DFT results

* LiBiO3 in R-3c: LDA bulk modulus 117 GPa
* pyrochlore Lu2O7Zr2: PBEsol bulk modulus 179 GPa
* WP in P-6m2: optB88-vdW bulk modulus 232 GPa
* α-AlLiO2: PBEsol bulk modulus 142 GPa
* Al8P7As in Cm: GFN1-xTB (tight binding) bulk modulus 69 GPa
* cubic Laves phase Al2La in Fd-3m, cubic: vdW-DF-cx bulk modulus 71 GPa; vs experiment: bulk modulus = 69 GPa
* Hf3Cu4Ga2 in P-62m: PET-OMAD-S (machine-learned potential) bulk modulus 131 GPa
* InAlP2 in P3m1: PBEsol bulk modulus 76 GPa
* NbO4W in Cmmm, orthorhombic: PBE bulk modulus 257 GPa
* Hf3S4Se2 in Cm, monoclinic: SevenNet-0+D3(BJ) (machine-learned potential) bulk modulus 43 GPa
* cubic CZr: PET-OMat-S (machine-learned potential) bulk modulus 218 GPa; vs experiment: bulk modulus = 206 GPa (298 K)
* In2S3 in R-3m, rhombohedral: SevenNet-l3i5+D3(BJ) (machine-learned potential) bulk modulus 40 GPa; vs experiment: In2S3 (I41/amd): bulk modulus = 57 GPa (powder, 300 K, synchrotron X-ray diffraction in a diamond anvil cell)
* NaLiS in P63/mmc: r²SCAN bulk modulus 34 GPa
* LiNbO3-type FeInO3: SevenNet-l3i5 (machine-learned potential) (remark: not the ground state) bulk modulus 164 GPa
* NbW6 in C2/m: PET-OMAD-S (machine-learned potential) bulk modulus 272 GPa
* Cs2S in P63/mmc, hexagonal: PET-MAD-S 1.6 (machine-learned potential) bulk modulus 19 GPa; vs experiment: Cs2S (Pnma): bulk modulus = 6.7 GPa